Computed values

When CsNiF3 (BaNiO3 type, P63/mmc) is measured, a = 6.23, c = 5.22 Å.
Task: estimate the DFT (r2SCAN) result for hexagonal cesium nickel fluoride (spin polarization neglected).
Answer: lattice constant a 6.229 Å, lattice constant c 5.116 Å, density 4.801 g/cm³ and mean distance to the nearest neighbour 2.232 Å

Task: estimate the DFT (r2SCAN) result for Ba2N4SbV [P4mm].
Answer: lattice constant a 4.099 Å, lattice constant c 8.098 Å, density 6.143 g/cm³ and mean distance to the nearest neighbour 2.173 Å

Q: What does DFT (r2SCAN) give for hafnium titanium nitride (Hf4TiN4) [I4/m]?
A: The lattice constant a is 6.997 Å, the lattice constant c is 4.543 Å, the density is 12.21 g/cm³ and the mean distance to the nearest neighbour is 2.169 Å.

Q: What does DFT (r2SCAN) give for cadmium zinc selenide (Cd5Zn2Se7) [R3m]?
A: The lattice constant a is 4.235 Å, the lattice constant c is 73.24 Å, the density is 5.454 g/cm³ and the mean distance to the nearest neighbour is 2.568 Å.

Q: What does DFT (r2SCAN) give for Cu2ScAlO4 [R-3m]?
A: The lattice constant a is 3.031 Å, the lattice constant c is 68.54 Å, the density is 4.805 g/cm³ and the mean distance to the nearest neighbour is 1.889 Å.

Q: What does DFT-PBEsol give for the Ti-Rh-Pd compound Ti6RhPd [Pm-3]?
A: The lattice constant a is 4.976 Å, the density is 6.690 g/cm³ and the mean distance to the nearest neighbour is 2.553 Å.

Measurements on C18H8N4O2 (C2/m) find a = 10.591, b = 16.035, c = 3.802 Å (296 K, X-ray diffraction, on the paper's own axes).
Task: estimate the r²SCAN+D3(BJ) result for C18H8N4O2 [C2/m].
Answer: lattice constant a 10.34 Å, lattice constant b 15.96 Å, lattice constant c 3.719 Å, density 1.694 g/cm³, mean distance to the nearest neighbour 1.201 Å and β of the conventional cell 94.10 °

Task: estimate the r²SCAN+rVV10 result for SSnTe [P2/m].
Answer: lattice constant a 6.484 Å, lattice constant b 3.887 Å, lattice constant c 6.692 Å, density 5.495 g/cm³, mean distance to the nearest neighbour 2.711 Å and β of the conventional cell 94.23 °

Task: estimate the HSE06+D3 result for GeS4Se6Sn4 [P3m1].
Answer: lattice constant a 3.700 Å, lattice constant c 31.08 Å, density 5.179 g/cm³ and mean distance to the nearest neighbour 2.602 Å

Q: What does DFT (r2SCAN) give for the Cr-Pt compound CrPt7 [I4/mmm]?
A: The lattice constant a is 3.918 Å, the lattice constant c is 15.72 Å, the density is 19.51 g/cm³, the mean distance to the nearest neighbour is 2.741 Å, the shortest distance from Cr to its first shell of neighbours is 2.731 Å and the longest distance from Cr to its first shell of neighbours is 2.771 Å.

Task: estimate the DFT-PBE result for Ca2GeMnSi2 [Fddd].
Answer: lattice constant a 8.356 Å, lattice constant b 14.43 Å and lattice constant c 17.12 Å

In experiments on unstrained Fe3Sn2 (R-3m), a = 5.34, c = 19.8 Å.
Q: What does DFT-PBEsol give for the Fe-Sn compound Fe3Sn2 [R-3m] (+3% biaxial strain parallel to (0001))?
A: The lattice constant a is 5.405 Å, the lattice constant c is 19.08 Å, the density is 8.357 g/cm³, the mean distance to the nearest neighbour is 2.573 Å, the shortest distance from Fe to its first shell of neighbours is 2.494 Å and the longest distance from Fe to its first shell of neighbours is 2.867 Å.

Task: estimate the DFT (r2SCAN) result for V6WFe [Amm2] (+1% biaxial strain in the (001) plane).
Answer: lattice constant a 4.260 Å, lattice constant b 6.029 Å, lattice constant c 8.220 Å, density 8.579 g/cm³, mean distance to the nearest neighbour 2.528 Å and shortest distance from V to its first shell of neighbours 2.516 Å

Experimentally, URuGa5 (P4/mmm) has c = 6.8 Å (HoGa5Co type).
Task: estimate the DFT-PBEsol result for the U-Ru-Ga compound URuGa5 [P4/mmm] (remark: not the ground state).
Answer: lattice constant a 4.285 Å, lattice constant c 6.667 Å, density 9.327 g/cm³, mean distance to the nearest neighbour 2.639 Å, shortest distance from U to its first shell of neighbours 2.936 Å and longest distance from U to its first shell of neighbours 3.334 Å

When unstrained RhIn3 (P42/mnm) is measured, a = 6.983, c = 7.111 Å (single crystal, single-crystal XRD).
Q: What does DFT (r2SCAN) give for the Rh-In compound RhIn3 [P42/mnm] (+0.75% biaxial strain parallel to (110))?
A: The lattice constant a is 7.047 Å, the lattice constant c is 7.241 Å, the density is 8.264 g/cm³, the mean distance to the nearest neighbour is 2.668 Å, the shortest distance from In to its first shell of neighbours is 2.649 Å and the longest distance from In to its first shell of neighbours is 2.791 Å.

Q: What does DFT (r2SCAN) give for AsBaMoO6 [P312]?
A: The lattice constant a is 5.165 Å, the lattice constant c is 5.665 Å, the density is 5.129 g/cm³ and the mean distance to the nearest neighbour is 1.961 Å.

Task: estimate the DFT (r2SCAN) result for GaIn3SeTe3 [Cm] (+1.5% uniaxial strain parallel to [010]).
Answer: lattice constant a 14.18 Å, lattice constant b 4.370 Å, lattice constant c 7.384 Å, density 6.468 g/cm³, mean distance to the nearest neighbour 2.947 Å and shortest distance from Se to its first shell of neighbours 2.905 Å

Q: What does DFT (r2SCAN) give for the Ta-Nb compound TaNb6 [I4/mmm]?
A: The lattice constant a is 3.303 Å, the lattice constant c is 23.14 Å, the density is 9.716 g/cm³ and the mean distance to the nearest neighbour is 2.858 Å.

Q: What does hybrid DFT (HSE06) give for Zr3Pt2NiGe3 [P3m1] (+1% biaxial strain in the (11-20) plane)?
A: The lattice constant a is 4.308 Å, the lattice constant c is 10.59 Å, the density is 9.256 g/cm³, the mean distance to the nearest neighbour is 2.591 Å, the shortest distance from Pt to its first shell of neighbours is 2.630 Å and the longest distance from Pt to its first shell of neighbours is 2.709 Å.

In the lab, unstrained Ga2O3 (α (corundum), R-3c) shows a density of 6.4762 g/cm³ (297 K, X-ray density).
Q: What does r²SCAN+D3(BJ) give for Ga2O3 [Pnma] (+0.75% uniaxial strain along [100])?
A: The lattice constant a is 5.605 Å, the lattice constant b is 2.911 Å, the lattice constant c is 13.91 Å, the density is 5.487 g/cm³, the mean distance to the nearest neighbour is 1.871 Å and the shortest distance from Ga to its first shell of neighbours is 1.846 Å.

Q: What does DFT (r2SCAN) give for the Ti-Cu-Al compound Ti2CuAl2 [R3m]?
A: The lattice constant a is 2.876 Å, the lattice constant c is 32.95 Å, the density is 4.503 g/cm³, the mean distance to the nearest neighbour is 2.698 Å, the shortest distance from Al to its first shell of neighbours is 2.574 Å and the longest distance from Al to its first shell of neighbours is 2.876 Å.

Q: What does r²SCAN+rVV10 give for Ca2H2O3 [P-3m1] (-0.8% uniaxial strain parallel to [11-20])?
A: The lattice constant a is 3.473 Å, the lattice constant c is 7.878 Å, the density is 2.641 g/cm³, the mean distance to the nearest neighbour is 1.562 Å, the shortest distance from Ca to its first shell of neighbours is 2.327 Å and the longest distance from Ca to its first shell of neighbours is 2.439 Å.

Q: What does DFT-PBEsol give for manganese rhodium antimonide (Mn2Rh3Sb) [P-3m1] (+1.5% biaxial strain parallel to (0001))?
A: The lattice constant a is 4.406 Å, the lattice constant c is 5.303 Å, the density is 10.06 g/cm³, the mean distance to the nearest neighbour is 2.607 Å, the shortest distance from Mn to its first shell of neighbours is 2.585 Å and the longest distance from Mn to its first shell of neighbours is 3.129 Å.

Q: What does HSE06+D3 give for C3S2 (carbon subsulfide) [Cmce]?
A: The lattice constant a is 6.567 Å, the lattice constant b is 5.270 Å, the lattice constant c is 13.56 Å, the density is 1.417 g/cm³, the mean distance to the nearest neighbour is 1.380 Å and the shortest distance from S to its first shell of neighbours is 1.542 Å.

Experimentally, N2 (solid) at ambient pressure has a density of 1.026 g/cm³ (solid).
Task: estimate the rev-vdW-DF2 result for N (nitrogen) [P-1] (external pressure of 1 GPa).
Answer: lattice constant a 3.763 Å, lattice constant b 3.767 Å, lattice constant c 4.987 Å, density 1.316 g/cm³, mean distance to the nearest neighbour 1.108 Å and shortest distance from N to its first shell of neighbours 1.108 Å

Q: What does DFT (r2SCAN) give for As3GaIn4Sb2 [Imm2] (+0.75% biaxial strain parallel to (010))?
A: The lattice constant a is 4.003 Å, the lattice constant b is 5.818 Å, the lattice constant c is 21.14 Å, the density is 6.728 g/cm³, the mean distance to the nearest neighbour is 2.804 Å and the shortest distance from As to its first shell of neighbours is 2.650 Å.

Q: What does DFT-PBEsol give for the Mn-Fe-Co compound MnFe5Co6 [Cmmm] (remark: doubtful)?
A: The lattice constant a is 3.486 Å, the lattice constant b is 10.53 Å, the lattice constant c is 6.887 Å, the density is 9.037 g/cm³ and the mean distance to the nearest neighbour is 2.435 Å.

Task: estimate the r²SCAN+rVV10 result for Hf3PtS6Se2 [C2/m].
Answer: lattice constant a 24.13 Å, lattice constant b 3.638 Å, lattice constant c 6.206 Å, density 6.797 g/cm³, mean distance to the nearest neighbour 2.503 Å and β of the conventional cell 104.2 °

Task: estimate the hybrid DFT (HSE06) result for cesium scandium iodide (Cs2ScI5) [P4/mmm].
Answer: lattice constant a 8.464 Å, lattice constant c 5.780 Å, density 3.791 g/cm³, mean distance to the nearest neighbour 3.196 Å, shortest distance from I to its first shell of neighbours 2.871 Å and longest distance from I to its first shell of neighbours 2.890 Å

Q: What does DFT-PBEsol give for the Eu-Au compound EuAu [Cmcm] (-1.6% biaxial strain parallel to (001))?
A: The lattice constant a is 3.956 Å, the lattice constant b is 10.92 Å, the lattice constant c is 4.683 Å, the density is 11.46 g/cm³, the mean distance to the nearest neighbour is 2.997 Å and the shortest distance from Au to its first shell of neighbours is 2.941 Å.

Task: estimate the DFT (r2SCAN) result for the Ti-Pt-Al compound TiPt2Al [P4/mmm] (-3% biaxial strain parallel to (001)).
Answer: lattice constant a 2.766 Å, lattice constant c 7.529 Å, density 13.41 g/cm³, mean distance to the nearest neighbour 2.663 Å, shortest distance from Al to its first shell of neighbours 2.629 Å and longest distance from Al to its first shell of neighbours 2.766 Å

Task: estimate the DFT-PBEsol result for the W-Co-Pt compound WCo2Pt [I4/mmm] (external pressure of 5 GPa).
Answer: lattice constant a 4.230 Å, lattice constant c 5.570 Å, density 16.55 g/cm³, mean distance to the nearest neighbour 2.532 Å and mean distance from the W site to its 14 nearest neighbours 2.700 Å